With r²SCAN+rVV10, we obtain for Ta2S (P4/nmm) (nonmagnetic calculation) a cell volume per atom of 17 Å3/atom. As measured, Ta2S (Pbcm) has a volume of 17.35 Å³/atom (diffraction). Calculations on Na2PdSe2 (Cmc2_1) with r2SCAN meta-GGA yield a cell volume per atom of 22 Å3/atom. Calculations on Sm3InS6 (Cmc2_1) with r2SCAN meta-GGA yield a cell volume per atom of 25 Å3/atom. In the lab, Sm3InS6 (Pnnm) shows a volume of 21.95 Å³/atom (diffraction). With HSE06 hybrid DFT, we obtain for MgScAlO4 (C2/m) a cell volume per atom of 11 Å3/atom. Calculations on CoPt8 (I4/mmm) with r2SCAN meta-GGA yield a cell volume per atom of 15 Å3/atom. Calculations on Ag8AlRh7S16 (C2/m) with r²SCANh yield a cell volume per atom of 19 Å3/atom. With SCAN, we obtain for Hf3ZrN4 (P63/mmc) a cell volume per atom of 12 Å3/atom. With r2SCAN meta-GGA, we obtain for MgZn2N2 (P-3m1) a cell volume per atom of 11 Å3/atom. Calculations on chalcopyrite LiInTe2 (I-42d) with r2SCAN meta-GGA yield a cell volume per atom of 33 Å3/atom. Calculations on 2H-VSe2 (P6_3/mmc) with r²SCAN+rVV10 yield a cell volume per atom of 21 Å3/atom. Calculations on GeTe (Cmc2_1) with r²SCAN+rVV10 yield a cell volume per atom of 27 Å3/atom. In experiments on GeTe (Fm-3m), the volume is 27.16 Å³/atom (diffraction). With HSEsol, we obtain for Cd2OTe (I-42d) a cell volume per atom of 23 Å3/atom.